Calculated properties

crystal & space group & system & method & remark & result & measured \\
\hline
ordered Hf$_{0.5}$Ti$_{0.5}$Si$_{2}$ & Amm2, No. 38 & uniaxial strain ∥ [100]: +2% & MACE-MPA-0 (machine-learned potential) & - & V/N 15.4 Å3/atom & - \\
Cu$_{3}$SSe$_{2}$ & P4/nmm, No. 129 & - & rev-vdW-DF2 & - & ΔH$_{f}$ -0.11 eV per atom & - \\
Sr$_{2}$ScNbO$_{6}$ & I4/m, No. 87 & uniaxial strain ∥ [100]: +3% & DFT (PBEsol) & doubtful & harmonic mean of the directional hole effective masses 2.069 m₀ & - \\
SrCa3Si8 & C222 & - & PBE+D3(BJ) & doubtful & electronic density of states near the Fermi level (within about 0.4 eV) 0.279 states/eV per atom & - \\
alpha-MnS & Fm$\bar{3}$m, No. 225 & 3 GPa & DFT-LDA & not the ground state; without LO-TO splitting & highest-frequency Γ mode without LO–TO splitting 300 cm-1 & MnS (rock salt, Fm-3m) at ambient pressure: highest zone-centre phonon = 185 cm⁻¹ (infrared reflectance) \\
K$_{2}$OsCl$_{5}$Br & I4mm, No. 107 & ε$_{biax}$ = -3% in the (001) plane & SevenNet-l3i5 (machine-learned potential) & - & V/N 28.0 Å3/atom & - \\
matlockite (PbFCl) & P4/nmm, No. 129 & 4 GPa & r2SCAN meta-GGA & - & lattice constant a 4.036 Å; unit-cell edge length c 7.066 Å; crystal density 7.548 g/cc; average nearest-neighbor distance 2.678 Å; shortest bond length from Pb to its first coordination sphere 2.501 Å; maximum distance from Pb to its first-shell neighbors 2.501 Å & PbFCl (matlockite, P4/nmm) at ambient pressure: a = 4.106, c = 7.23 Å (299 K, X-ray diffraction), density = 7.21 g/cm³ \\
BaSrHfSnO6 & Pmmm & -0.8% uniaxial strain along [010] & r2SCAN meta-GGA & - & elastic strain energy 0.709 meV atom⁻¹; σ$_{uniaxial}$ (tensile > 0) -2.047 GPa & - \\
HfZrSi$_{2}$O$_{8}$ & I$\bar{4}$m2, No. 119 & ε$_{biax}$ = -3% in the (001) plane & PET-OMAD-S (machine-learned potential) & - & elastic strain energy 25.06 meV atom⁻¹; mean in-plane stress σ$_{∥}$ (positive = tensile) -12.98 GPa & - \\
TaWRu$_{3}$Co$_{3}$ & P4mm, No. 99 & +1.5% biaxial strain parallel to (001), zero out-of-plane strain & revTPSS & - & electronic density of states near the Fermi level (within about 0.2 eV) 0.865 states/eV per atom; elastic strain energy 11.42 meV atom⁻¹; mean in-plane stress σ$_{∥}$ (positive = tensile) 9.380 GPa & - \\
Ta$_{3}$Ti$_{5}$Si$_{8}$ & Pmm2, No. 25 & - & PET-OMat-S (machine-learned potential) & - & V/N 15.3 Å3/atom & - \\
WZrS$_{2}$Te$_{2}$ & P$\bar{6}$m2, No. 187 & at the lattice parameters of WReS$_{2}$Te$_{2}$ & DFT (PBE) & - & electronic density of states near the Fermi level (within about 0.2 eV) 0.698 states/eV per atom & - \\